Calculated properties

## LiAuCl₂ (P3m1, #156)
DFT-PBE results
heat of formation: -0.86 eV per atom

## NbPt₃SSe₇ (Pm, #6)
DFT-PBE results
remark: doubtful: it includes the strain energy of another functional's geometry
heat of formation: -0.42 eV per atom

## K₂NiCl₄ (P4/mmm, #123)
DFT-r2SCAN results
heat of formation: -1.63 eV per atom

## Ca₂ScNbO₆ (P4/mmm, #123)
WC results
remark: doubtful: it includes the strain energy of another functional's geometry
heat of formation: -3.07 eV per atom

## Al₃B₃N₄Sb₂ (P3m1, #156)
rVV10 results
remark: doubtful: it includes the strain energy of another functional's geometry
heat of formation: 0.05 eV per atom

## GaTaCl₈ (P2, #3)
PET-OMat-S+D3(BJ) (machine-learned potential) results
heat of formation: -1.53 eV per atom

## FeAl (Pm-3m)
MACE-MPA-0 (machine-learned potential) results
heat of formation: -0.32 eV per atom
expt.: formation enthalpy -50 kJ/mol, or -0.26 eV/atom (thermochemical measurement)

## GaLuO₃ (Imm2, #44)
DFT-r2SCAN results
remark: doubtful: it includes the strain energy of another functional's geometry
heat of formation: -2.98 eV per atom

## AuAgHg2 (Fm-3m)
DFT-PBEsol results
heat of formation: 0.00 eV per atom

## HfZrMoN₃ (P3̄m1, #164)
DFT-PBEsol results
heat of formation: -1.42 eV per atom

## ZrTaNb₄N₆ (P3m1, #156)
DFT-PBE results
heat of formation: -1.11 eV per atom

## Hf3NbTi2N6 (C2/m)
LAK results
remark: doubtful: it includes the strain energy of another functional's geometry
heat of formation: -1.69 eV per atom

## Mg₂SeSO₂ (R3m, #160)
SevenNet-l3i5 (machine-learned potential) results
heat of formation: -1.18 eV per atom

## monoclinic germanium phosphide (C2/m, #12)
LAK results
remark: doubtful: it includes the strain energy of another functional's geometry
heat of formation: 0.01 eV per atom
expt.: formation enthalpy -21 kJ/mol, or -0.109 eV/atom (298.15 K)

## CsLiPb₂Br₆ (P4/mmm, #123)
PBE+D3 results
remark: doubtful: it includes the strain energy of another functional's geometry
heat of formation: -1.31 eV per atom

## titanium dioxide(B)
DFT (LDA) results
heat of formation: -3.53 eV per atom
expt.: TiO2 (phase not stated): formation enthalpy -944.7 kJ/mol (298 K)

## HfMo2N3 (P-6m2)
SevenNet-l3i5 (machine-learned potential) results
heat of formation: -0.73 eV per atom

## InGaSbAs₃ (P3m1, #156)
PBE+D3 results
remark: doubtful: it includes the strain energy of another functional's geometry
heat of formation: -0.02 eV per atom

## RuAl₃ (R3̄m, #166)
LAK results
remark: doubtful: it includes the strain energy of another functional's geometry
heat of formation: -0.27 eV per atom

## willemite-II silicon nitride
DFT-r2SCAN results
remark: doubtful: it includes the strain energy of another functional's geometry
heat of formation: -1.12 eV per atom
expt.: Si3N4 (phase not stated): formation enthalpy -787.8 kJ/mol (298.15 K)

## Zr₃VB₄ (Pm, #6)
DFT-PBEsol results
remark: doubtful: it includes the strain energy of another functional's geometry
heat of formation: -0.69 eV per atom

## Ba₂ScNbO₆ (P4/mmm, #123)
DFT-PBE results
heat of formation: -3.10 eV per atom

## AgCrSe2 (R-3m)
DFT (LDA) results
remark: doubtful: it includes the strain energy of another functional's geometry
heat of formation: -0.11 eV per atom

## AuAgBrI (P3m1, #156)
DFT (LDA) results
remark: doubtful: it includes the strain energy of another functional's geometry
heat of formation: -0.23 eV per atom